Q: What does rev-vdW-DF2 give for W4S3Te5 in Pm (+1% uniaxial strain along [010])?
A: The cell volume per atom is 24 Å³/atom.

Task: estimate the DFT-LDA result for CuLu3S3Te2 in P-62m.
Answer: directionally averaged hole effective mass (harmonic mean) 0.541 m0

Task: estimate the r²SCAN result for AgBrClNa in R3m (+3% biaxial strain parallel to (0001)).
Answer: strain energy Es 5.201 meV per atom and mean biaxial stress (tension positive) 1.212 GPa

Q: What does PET-MAD-S 1.6 (machine-learned potential) give for InGaSe2 in I222?
A: The cell volume per atom is 26 Å³/atom.

Task: estimate the GGA-PBEsol result for β-SnS in Cmcm (-1% biaxial strain in the (100) plane).
Answer: cell volume per atom 23 Å³/atom
When unstrained SnS (Pnma) is measured, the volume is 24.54 Å³/atom (diffraction).

Task: estimate the r²SCAN result for C5Si4Sn in I-4.
Answer: cell volume per atom 11 Å³/atom

Task: estimate the DFT-LDA result for AlCu2GaO4 in P-3m1 (in the Cu2InAlO4 lattice).
Answer: calculated energy band gap 0.7 eV
Experiment gives unstrained CuAl0.5Ga0.5O2 (alloy, R-3m) a band gap of 2.84 eV (optical absorption).

Q: What does GGA-PBE give for LiCdPO4 in I-4 (+1.6% biaxial strain in the (110) plane)?
A: The low-frequency dielectric constant is 6.